formula  space group  case  experiment  theory  remark  result
TiVCr2O4Cl4  -  2D slab  -  MACE-MPA-0 (machine-learned potential)  -  ΔE_mix vs. isostructural 2D VCrO2Cl2 and 2D TiCrO2Cl2 -36.87 meV/atom
ordered KCl0.6Br0.4(100)  C2/m  film thickness 13.3 Å  -  DFT-PBE  -  electron affinity 2.53 eV
InGaN2  Cm  -  In0.5Ga0.5N (alloy, wurtzite, P63mc): band gap 1.75 eV (film, 295 K, optical absorption)  HSE06@PBE  -  calculated electronic band gap 1.30 eV
ordered AlP0.5As0.5(11-20)  R-3m  film thickness 16.4 Å  -  RPBE  -  workfunction 4.46 eV
YAlO3  R32  Mg_Al center, 1-in-8 replacement  -  DFT-r2SCAN  -  total magnetization of the cell 1 μB; largest local magnetic moment (spin contribution) 0.097 μB
ordered Cu2Sb0.5As0.5  P4mm  -  -  AM05  -  near-Fermi-level density of states (DOS, window half-width ≈ 0.4 eV) 0.317 states/eV per atom
rhombohedral NaNbO3  R3c  -  NaNbO3 (Pbcm): smallest direct gap 4.45 eV (295 K, spectroscopic ellipsometry)  HSE06@PBE  -  calculated direct gap E_g,dir 4.569 eV
Ru2Ir(100)  Immm  film thickness 9.5 Å  -  DFT-PBE  -  average nearest-neighbour interatomic distance 2.608 angstrom; distance between the top and bottom atomic planes of the slab 7.876 angstrom; separation of the closest pair of atoms 2.569 angstrom
Bi2Sb2Se3Te3  C2/m  -  -  MACE-MPA-0 (machine-learned potential)  -  G_VRH 12.44 GPa; E_VRH 31.40 GPa; Poisson's ratio from the Hill-averaged bulk and shear moduli 0.262; aggregate compressional wave velocity V_P 2.439 km/s; shear sound speed (polycrystalline) 1.385 km/s; Debye temperature from elastic wave velocities 143.2 K
CoNi3Si8  Pmmm  Co_i^0 center, cell size N_atoms = 24  -  DFT-PBEsol  -  near-Fermi-level density of states (DOS, window half-width ≈ 0.4 eV) 0.212 states/eV per atom
Sn4S6TeSe  Pm  -  -  DFT-r2SCAN  doubtful: the gap is so narrow that the bands may be inverted  harmonic average of the effective mass of holes over crystal directions 0.324 m_e
ordered Ge0.3Si0.7  Cm  Sn_Ge center (site 1 of 3), 1-in-9 replacement  -  rev-vdW-DF2  -  substitution energy 0.52 eV